{"compound": "Hf7V", "space_group": "P-6m2", "method": "DFT-PBE", "remark": "doubtful: the average over energy may be far from the value at the Fermi level itself, and can even change the other way", "density of states within about 0.2 eV of the Fermi level [states/eV per atom]": 1.201}
{"compound": "Hg3S2Se", "space_group": "I-4m2", "method": "DFT (LDA)", "remark": "without LO-TO splitting", "highest zone-center phonon [cm-1]": 267}
{"compound": "FeNi2", "space_group": "Cmmm", "method": "DFT-PBEsol", "volume [Å³/atom]": 10.7}
{"compound": "rock-salt KF", "method": "DFT-PBEsol", "mean electronic relative permittivity": 2.019, "long-wavelength refractive index (mean over directions)": 1.421, "birefringence (extraordinary less ordinary index)": 0.000, "measured": "electronic permittivity 1.84 (rocksalt, long-wavelength electronic), refractive index 1.355 (cubic, single crystal, at 2000 nm, 298 K)"}
{"compound": "TiVO4", "system": "2D sheet", "method": "DFT-PBEsol", "work function [eV]": 6.22}
{"compound": "Ga2NP", "space_group": "P3m1", "method": "MACE-MPA-0 (machine-learned potential)", "shear modulus (Hill average) [GPa]": 44.29, "Young's modulus (Hill average) [GPa]": 112.7, "elastic constant C11 [GPa]": 132.3, "elastic constant C12 [GPa]": 47.50, "elastic constant C13 [GPa]": 51.58, "elastic constant C33 [GPa]": 182.6}
{"compound": "spinel FeCr2S4", "space_group": "Fd-3m", "system": "at 8 GPa", "method": "DFT-PBE", "lattice constant a [Å]": 9.620, "density [g/cm³]": 4.299, "mean distance to the nearest neighbour [Å]": 2.236, "shortest distance from S to its first shell of neighbours [Å]": 2.193, "longest distance from S to its first shell of neighbours [Å]": 2.343, "change in volume [%]": -8.134, "measured": "FeCr2S4 (daubreelite, spinel, Fd-3m) at ambient pressure: density 3.81 g/cm³; FeCr2S4 (spinel, Fd-3m) at ambient pressure: a = 9.995 Å"}
{"compound": "Y3Sc4N7", "space_group": "R-3m", "system": "R-3m order with 29% unlike pairs", "method": "HSEsol", "calculated smallest direct gap [eV]": 1.657}
{"compound": "Sc3Al2BN6", "space_group": "P3m1", "method": "DFT-PBE", "volume [Å³/atom]": 11.9}
{"compound": "LiFe2Ni3O8", "space_group": "R3m", "method": "DFT-r2SCAN", "magnetic moment [μB/atom]": 0.21}
{"compound": "Y2TaNbO8", "space_group": "C2", "method": "DFT-PBEsol", "remark": "doubtful", "electron effective mass [m_e]": 2.60}
{"compound": "In3AlN4", "space_group": "P3m1", "method": "DFT-r2SCAN", "calculated band gap [eV]": 0.62}
{"compound": "YRe2SiC", "space_group": "Cmcm", "method": "DFT-PBE", "volume [Å³/atom]": 15.7}
{"compound": "Sr2PH", "space_group": "P4/mmm", "system": "on the lattice of Sr2AsH", "method": "DFT-PBE", "remark": "doubtful: differences from other cells or methods may come from unequal k-meshes, smearings or other settings", "shear modulus (Hill average) [GPa]": 21.84, "Young's modulus (Hill average) [GPa]": 52.87, "elastic constant C11 [GPa]": 71.52, "elastic constant C12 [GPa]": 27.09, "elastic constant C13 [GPa]": 0.03, "elastic constant C33 [GPa]": 78.17}
{"compound": "cubic CaTiO3", "space_group": "Pm-3m", "method": "DFT-r2SCAN", "volume [Å³/atom]": 11.5, "measured": "CaTiO3 (Pnma): volume 11.18 Å³/atom (diffraction)"}
{"compound": "LuAl2GaO6", "space_group": "R3", "method": "DFT-PBEsol", "electron effective mass [m_e]": 0.36}
{"compound": "VSnSe4", "system": "2D sheet, +1% uniaxial strain in its plane, at right angles to a shortest lattice vector", "method": "DFT-PBE", "work function [eV]": 5.39}
{"compound": "4H-SiC", "space_group": "P63mc", "system": "at 8 GPa", "method": "GFN1-xTB (tight binding)", "volume [Å³/atom]": 10.9, "measured": "SiC (27-layer polytype, R3m) at ambient pressure: volume 10.34 Å³/atom (diffraction)"}
{"compound": "Hg2Mn4Se5Te", "space_group": "P3m1", "method": "DFT-HSE06", "largest spin moment on one atom [μB]": 4.545}
{"compound": "HfRuTiN3", "space_group": "P3m1", "method": "DFT-PBEsol", "remark": "doubtful: it includes the strain energy of another functional's geometry", "formation energy [eV/atom]": -1.14}
{"compound": "CdHgSSe", "space_group": "R3m", "system": "at 2 GPa", "method": "PET-MAD-S 1.6 (machine-learned potential)", "volume [Å³/atom]": 26.5}
{"compound": "BiNiO3", "space_group": "R3c", "system": "+1.6% biaxial strain in the (0001) plane, other dimensions held", "method": "MACE-MPA-0 (machine-learned potential)", "remark": "doubtful: it relaxed to a cell whose proportions differ from the given one's by over 8%", "energy relative to the unstrained cell [meV/atom]": 7.344, "mean in-plane stress, positive in tension [GPa]": 5.607}
{"compound": "AuCu7O4", "space_group": "P2/m", "method": "MACE-MPA-0+D3(BJ) (machine-learned potential)", "remark": "doubtful: it relaxed to a cell whose proportions differ from the given one's by over 8%; without LO-TO splitting", "highest zone-center phonon [cm-1]": 626}
{"compound": "RuIrCo2", "space_group": "C2/m", "system": "+0.8% uniaxial strain along [010]", "method": "DFT-PBEsol", "density of states within about 0.2 eV of the Fermi level [states/eV per atom]": 1.454, "mean Fermi velocity [10⁵ m/s]": 3.287, "spin polarisation near the Fermi level [%]": -8.38, "largest spin moment on one atom [μB]": 1.273}